Simulation summary

Compound & Space group & System & experiment & Functional & Remark & Result \\
\hline
intermetallic CoRuAl₂ & Fm3̄m, cubic & neutral antisite Al on the Co sublattice, periodic cell with 32 atoms & - & PBEsol & - & electronic density of states near the Fermi level (within about 0.4 eV) 0.329 states/eV per atom \\
MnFeO₃ (manganese iron oxide) & R3c, rhombohedral & - & - & PBEsol & not the ground state & magnetic moment 1.40 μ_B/atom \\
ZrSSe & P3m1, trigonal & two-dimensional (2D) nanosheet, 2 layers thick & - & MACE-MPA-0+D3(BJ) (machine-learned potential) & - & cleaving energy 0.44 J/m^2 \\
Y₃C₂I(112̄0) slab & P3̄m1, trigonal & 7.5-Å-thick slab & - & r2SCAN & - & VBM depth below vacuum 2.87 eV \\
intermetallic CoPd(112̄0) slab & R3̄m, rhombohedral & 4.0-Å-thick slab & - & LDA & doubtful: it includes the strain energy of another functional's geometry & surface energy γ 2.51 J/m^2 \\
ordered Mo₀.₅W₀.₅Se₂ & P6̄m2, hexagonal & As on the Se site (next to 3 Mo), 1 in every 16 substituted & - & LDA & doubtful: it includes the strain energy of another functional's geometry & ΔE_sub 1.43 eV \\
LiBi & P4/mmm & (110) surface, 14.2 Å film & - & r2SCAN & - & electron work function 3.82 eV \\
Pd₃PtSe₄S₄ & P1̄, triclinic & - & - & revPBE & doubtful: it includes the strain energy of another functional's geometry & formation energy referenced to the P21/c phases of PdSeS and PtSeS -0.216 meV per atom \\
ScInAlN₃ (scandium indium aluminum nitride) & P3m1, trigonal & neutral vacancy on the Al sublattice, 24-atom supercell, elemental reference states & - & MACE-MPA-0 (machine-learned potential) & - & formation energy E_f 5.89 eV \\
RuTe2 & Pa-3 & (001) surface, 9.7 Å film & bulk RuTe2 (Pa-3): band gap 0.39 eV (single crystal, optical absorption) & PBE & - & computed bandgap 0.45 eV \\
Al₅InAs₂P₄ & P1, triclinic & - & - & PBE & doubtful: it includes the strain energy of another functional's geometry & formation energy referenced to the Cm phases of Al₅InP₆ and Al₅InAs₆ 3.861 meV per atom \\
CaAl₂Ge₂ (calcium aluminum germanide) & P3̄m1, trigonal & (101̄1) slab, 6.5-Å-thick slab & - & PET-OMat-S (machine-learned potential) & - & surface energy γ 0.85 J/m^2 \\